crystal	symmetry	theory	remark	computed energy band gap [eV]	lab value
Na2CrO4	Cmcm	HSE	-	4.3	-
Ni3Cu2Li5O10	P-1	r²SCAN	-	0.7	-
Mn2Co4GaGe	P4/mmm	r²SCAN	-	0.0	-
Ti3CaO7	Pnma	r2SCAN+rVV10	-	3.1	-
ordered CdSiAs0.5P1.5	C2	HSE	-	1.9	-
Cu2BeGeS4	I-42m	r²SCAN	-	0.7	-
Tl3GeTe3	P-1	r²SCAN	-	0.9	-
HgO	I4/mmm	HSE	-	0.0	HgO (montroydite, Pnma): band gap 1.9 eV
InPt2Sb	P-6m2	r2SCAN+rVV10	-	0.0	-
Bi3AsSe3	R3m	HSE	-	0.1	-
Ni2TiB4	Immm	r²SCAN	-	0.0	-
IrSbSe4	P21/c	HSE	-	1.2	-
Na4ZnP2	R-3m	r2SCAN+rVV10	-	1.3	-
Ho3VO6	R-3	HSE	4f levels left out	3.0	-
NbBa3O6	P1	r²SCAN	-	1.1	-
Mg3CuO4	Pm-3m	r2SCANh	-	0.0	-
GaTe	R-3m	G0W0 with spin-orbit coupling	-	0.7	GaTe (phase not stated): band gap 1.65 eV (direct)
In8Ba8O19	Cm	HSE	-	2.5	-
Nb2Bi2BaO9	I4/mmm	HSEsol	-	2.9	band gap 3.3 eV (tetragonal)
Cd5OS4	I-4	r²SCAN	-	1.1	-
ordered GaAs0.75P0.25	P-43m	r2SCAN+rVV10	-	1.3	GaAs0.75P0.25 (alloy, F-43m): band gap 1.72 eV (film, photoluminescence)
GeNb2O6	Cc	r2SCAN+rVV10	-	2.1	-
DySnO3Cl	C2/m	HSE	4f levels left out	5.0	-
Nb2Hg2O7	Fd-3m	an optimally tuned hybrid with spin-orbit coupling	-	2.0	band gap 1.8 eV (n-type electrode)
ordered Hg0.25Zn0.75Te	Pmn21	DD-RSH-CAM with spin-orbit coupling	-	1.8	-
KNa2GdBr6	R3	HSE	-	5.5	-
monoclinic double perovskite MoCaSr2O6	-	evGW0	-	4.6	band gap 2.7 eV (powder, diffuse reflectance)
GaTi3O	Pm-3m	r2SCAN+rVV10	-	0.0	GaTi3O (Cmcm): band gap 0 eV (metallic, no gap)
double perovskite NbAlCa2O6	-	an optimally tuned hybrid with spin-orbit coupling	-	5.9	-
CuLu3O6	P-1	r2SCAN+U+rVV10	-	0.6	-
ordered ZnSiAs1.5P0.5	C2	r2SCAN+rVV10	-	1.4	-
GaNiV2	Immm	r²SCAN	-	0.0	-